Computed values

crystal  symmetry  case  lab value  method  remark  result
In₂GaN₃  I-4m2, tetragonal  -  -  PBE+D3(BJ)  -  bulk modulus B 141 GPa
PbBi  R-3m, rhombohedral  -  -  SevenNet-0 (machine-learned potential)  -  mean atomic volume 31.8 Å³ per atom
TiNbCrN₃  P3m1, trigonal  -  -  HSE06  -  magnetic moment 0.43 μB/atom
CuAlO2  Pna21  -  CuAlO2 (R-3m): volume 10.04 Å³/atom (diffraction)  PBEsol  -  mean atomic volume 10.9 Å³ per atom
K₁₀N₃I  P-6m2, hexagonal  -  -  CHGNet 0.3.0+D3(BJ) (machine-learned potential)  -  mean atomic volume 35.0 Å³ per atom
Sr₄Fe₆WO₁₆  Fmm2, orthorhombic  -  -  PBE+U  -  maximum spin magnetic moment on a single atom 4.200 Bohr magnetons
ilmenite-type MgGeO₃  -  -  longitudinal speed of sound 7.97 km/s (ilmenite structure, polycrystal), transverse speed of sound 4.21 km/s (ilmenite structure, polycrystal)  LDA  -  elastic constant C44 91.36 GPa; Poisson's ratio from the Hill-averaged bulk and shear moduli 0.256; polycrystalline longitudinal elastic wave velocity vl 8.047 km s⁻¹; polycrystalline shear wave velocity 4.612 km s⁻¹; ΘD (elastic) 719.4 K
ordered Sc₀.₅Al₀.₅N  I4₁/amd, tetragonal  -  -  RPBE  -  mean atomic volume 10.3 Å³ per atom
Cd₃Hg₃S₄Se₂  P3m1, trigonal  -  -  PET-OMAD-S (machine-learned potential)  -  lowest ω_opt(Γ) (< 0 if imaginary) 16.24 cm⁻¹
ordered WSe₁.₇₅S₀.₂₅  -  2D slab  -  r²SCAN  doubtful  EA 3.65 eV
SrPbO₂  Pma2, orthorhombic  -  -  PBEsol  doubtful  average ε∞ 6.698; static refractive index n(0) averaged over directions 2.588
kappa-phase Hf₉Mo₄Fe  -  -  -  PBE  -  maximum spin magnetic moment on a single atom 0.000 Bohr magnetons
Ti3Ni3SiGe2  P-62m  -  -  PET-OMat-S (machine-learned potential)  -  lowest ω_opt(Γ) (< 0 if imaginary) 95.26 cm⁻¹
HfSSe  -  sheet  -  HSE06@PBE  -  calculated energy band gap 1.42 eV
Nb₅Si₃  I4/mcm, tetragonal  -  density 7.16 g/cm³, a = 10.026, c = 5.071 Å (β, W5Si3 type)  PBE  -  ρ_calc 7.027 g/cm³; mean nearest-neighbour distance 2.573 Å; a 6.598 Å; unit-cell edge length c 11.92 Å; average distance from the Si site to the atoms in its nearest-neighbour shell 2.667 Å
CrB-type YSi  Cmcm, orthorhombic  -  -  PBE  without LO-TO splitting  highest Γ-point phonon frequency 334 cm⁻¹
AgCu₅Sn₂  Pm, monoclinic  +3% biaxial strain parallel to (100)  -  LDA  -  DOS within ~0.4 eV of EF 0.264 states/eV per atom
bcc Fe  -  -  ordered moment 2.22 μB (bcc, for Fe, polarised neutron diffraction)  PBE  -  DOS within ~0.2 eV of EF 0.964 states/eV per atom; ⟨vF⟩ 3.961 10⁵ m/s; spin polarization near the Fermi level 39.99 %; maximum spin magnetic moment on a single atom 2.253 Bohr magnetons
Cd₂SnMgO₄  Pmm2, orthorhombic  -0.8% biaxial strain parallel to (001)  -  PBE0@PBE  -  calculated energy band gap 2.14 eV
PtNi  R-3m, rhombohedral  -  PtNi (P4/mmm): formation enthalpy -19 kJ/mol (298 K, calorimetry)  PBEsol  -  E_form -0.05 eV per atom
K₂As₄S₇  C2/c, monoclinic  keeping the K₂Sb₄S₇ lattice  -  HSE06@PBE  -  calculated energy band gap 2.41 eV
TaNbCN  P3m1, trigonal  -3.6% biaxial strain in (10-10), no Poisson relaxation  -  PET-MAD-S 1.6 (machine-learned potential)  without LO-TO splitting  highest Γ-point phonon frequency 765 cm⁻¹
LiCo₆N₄  P-6m2, hexagonal  -  -  PBE  -  mean atomic volume 8.5 Å³ per atom
ordered Ge₁.₅Si₁.₅C  Pmm2, orthorhombic  -  -  GFN1-xTB (tight binding)  -  DOS within ~0.4 eV of EF 0.177 states/eV per atom
cubic perovskite SrVO₃  -  -  -  PBE  -  magnetic moment 0.07 μB/atom
ordered CdSe₀.₅Te₀.₅  P-4m2, tetragonal  -  -  r²SCAN  -  E_form -0.64 eV per atom
Sc₅Ga₂N₇  C2/m, monoclinic  -  -  LDA  -  orientationally averaged effective hole mass (harmonic average) 0.417 m0
Ga₂CO  R-3m, rhombohedral  -  -  LDA  doubtful: it includes the strain energy of another functional's geometry  E_form -0.33 eV per atom
AgNbO₃  Cmcm, orthorhombic  +0.5% strain applied along the [001] axis  unstrained AgNbO3 (perovskite type): density 6.782 g/cm³ (X-ray cell volume)  PBEsol  -  a 7.735 Å; cell parameter along the b axis 7.811 Å; unit-cell edge length c 7.884 Å; ρ_calc 6.938 g/cm³; mean nearest-neighbour distance 2.078 Å; minimum first-shell coordination distance d_min of Ag 2.351 Å
K2SeBr6  Fm-3m  +0.5% uniaxial strain along [110]  -  PBE0  -  calculated energy band gap 3.11 eV
LuAlN₂  P4/mmm, tetragonal  -  -  PET-OMat-S (machine-learned potential)  -  elastic constant C44 164.7 GPa
BeZn₃Te₄  P3m1, trigonal  [1-100]–[0001] shear strain: +5.4%  -  WC  -  calculated energy band gap 1.48 eV